Simulation summary

r2SCAN run on cubic rhenium(VI) oxide, +2% uniaxial strain along [001] finished: calculated energy gap = 0.0 eV; vs observed: unstrained ReO3 (Pm-3m): band gap = 0 eV (a metal, no gap)